Calculations on FeSi-type osmium monosilicide with DFT-HSE06 yield a calculated energy band gap of 1.14 eV. Experiment gives OsSi (P213) a band gap of 0.34 eV (cubic).
With DFT-HSE06, we obtain for Sr3Sc2O5Te (P4/mmm) a calculated energy band gap of 3.17 eV.
Calculations on N incorporated on the O sublattice in Tl3NbO4 (Pmn21) with r2SCAN, against HSE06's band edges yield a donor level below the CBM of 1.95 eV, an acceptor transition level of the dopant relative to the valence-band maximum of 0.79 eV and an ionisation energy of the defect's deepest level with respect to the closer band edge of 0.79 eV.
With DFT-r2SCAN, we obtain for CsMg4Sb2O6F7 (P312) a net magnetization of 0.00 Bohr magnetons per atom.
With DFT-HSE06, we obtain for wolframite-type InVO4 (P2/c) a calculated minimum direct band gap of 3.04 eV and a calculated electronic band gap Eg with SOC included of 3.04 eV.
Calculations on NaBeAlTe3(010) (Cc) with r2SCAN+rVV10 yield a surface energy of 0.37 J/m^2.
With DFT-r2SCAN, we obtain for LiNi12In28 (Pm-3m) an incompressibility of 87 GPa.
Calculations on Zn2Fe3RhO8 (R-3m) (start: r²SCAN) with spin-polarised G0W0 from r2SCAN yield a G0W0 quasiparticle energy of the lowest unoccupied d level measured from EC (r2SCAN start) of 0.00 eV.
Calculations on potassium hexafluoroaurate (R-3) with r2SCAN+rVV10 yield a net magnetization of 0.00 Bohr magnetons per atom.
Calculations on Sc2V3O6 (C2/m) with DFT-HSE06 yield a formation energy per atom of -3.02 eV atom⁻¹.
Calculations on Bi5TiSi5BO21 (P1) with B3LYP yield a net magnetization of 0.00 Bohr magnetons per atom.
Calculations on pyrochlore calcium pyroantimonate with DFT-HSE06 yield a volume of 12.5 Å3/atom. As measured, it has a volume of 12.27 Å³/atom (diffraction).
With r2SCAN+rVV10, we obtain for CaLu2ZrSeS5 (P1) an effective static dielectric constant seen by a point charge of 19.1.
Calculations on Mo2Pt (P21/m) with DFT-r2SCAN yield an incompressibility of 283 GPa.
Calculations on In4Al2S9 (Cmc21) with r2SCAN+rVV10 yield a D_calc of 3.90 g/cc, an E_hull (compound itself excluded from the hull) of 7 meV atom⁻¹ and a cohesion energy of 3.98 eV atom⁻¹.
Calculations on Pb2MgSe3 (Pnma) with the study of doping limits (r2SCAN+rVV10, against HSE06's band edges) yield an n-type doping limit (E_CBM − EF) of 0.69 eV and an EF − EV at the p-type doping limit of 0.25 eV.